DFT results

Bi₂GeSb₂Te₇ (space group P-3m1, #164), neutral antisite Te on the Sb sublattice (Te_Sb), 36-atom supercell / DFT (LDA) (remark: doubtful) / total magnetic moment per cell 0.443 μB / largest atomic spin magnetic moment 0.099 μB
O₄SiTi (space group Cmmm, #65), (100) surface plane, 12.6 Å slab / PET-OMat-S (machine-learned potential) / surface energy γ 0.61 J m-2
Na₂O₃Te (space group Pma2, #28), (100) surface plane, 10.6 Å slab / DFT (PBE) / conduction band minimum below the vacuum level 1.42 eV
LuScSbBi (space group R3m), neutral Lu vacancy, 28-atom cell / DFT (PBE) / density of states N(E) averaged over approximately EF ± 0.4 eV 0.315 states/eV per atom
AuBiCuSn (space group P3m1, #156), (11-20) surface plane, 4.4 Å slab / PET-OMAD-S (machine-learned potential) / surface energy γ 0.63 J m-2
Mo₃N₄W (space group P-3m1, #164), neutral vacancy on the W sublattice (V_W), 32 atoms per supercell, pure elements as reference / DFT (PBEsol) (remark: doubtful: it includes the strain energy of another functional's geometry) / formation enthalpy -0.10 eV
alpha-Gd / revPBE (remark: doubtful) / density of states N(E) averaged over approximately EF ± 0.2 eV 0.885 states/eV per atom / electron spin polarization in an energy window around EF -8.92 %
K₆O₇Si₂ (space group P2₁/c, #14), neutral vacancy on the K sublattice (V_K) (site 1 of 3), 30-atom supercell / DFT (PBEsol) / total magnetic moment per cell 1 μB / largest atomic spin magnetic moment 0.088 μB
C₆NbSrTa₂ (space group Cm, #8) / DFT (PBE) / calculated band gap Eg 0.00 eV
wurtzite ZnS (space group P63mc) / Stillinger-Weber (force field) / atomic volume 19.7 Å^3/atom [observed: volume = 19.81 Å³/atom (diffraction)]
O₆ThTi₂ (space group C2/c, #15), neutral interstitial H atom (Hᵢ), 36-atom supercell / DFT (r2SCAN) / total magnetic moment per cell 1 μB / largest atomic spin magnetic moment 0.287 μB
Cd₂S₅Zn₃ (space group R3m, #160), (11-20) surface plane, 7.9 Å slab / rev-vdW-DF2 / VBM depth below vacuum 6.28 eV
stishovite (O₂Si), neutral interstitial F atom (Fᵢ), 24-atom supercell / mBJ / calculated HOMO-LUMO gap 3.866 eV
SSe₃W₂ (space group P3m1, #156), Se-site Cl (Cl_Se) (site 2 of 3), 1/12 substitution / r2SCAN+D3(BJ) (remark: doubtful) / total magnetic moment per cell 0.000 μB / largest atomic spin magnetic moment 0.000 μB
MoSe₂Te₂W (space group P3m1, #156), W-site Sb (Sb_W) (next to 6 Se), x_Sb = 16.7% / hybrid DFT (HSE06) (remark: doubtful: the moment doesn't fit the electron count, so bands are partly filled on this k-mesh) / calculated HOMO-LUMO gap 0.000 eV / total magnetic moment per cell 0.554 μB / largest atomic spin magnetic moment 0.179 μB
Ba₂O₆TiZr (space group Fm-3m, #225), neutral vacancy on the Zr sublattice (V_Zr), 40 atoms per supercell, pure elements as reference / DFT (LDA) / formation enthalpy 16.16 eV